C7H7Cl2CuN7 (P-1): calculated and measured properties

Volume
- lab: 12.40 Å³/atom (173 K, diffraction)
- calculated, r2SCAN+D3(BJ): 11.76 Å³/atom
- calculated, rVV10: 11.81 Å³/atom
- calculated, r2SCAN+rVV10: 11.74 Å³/atom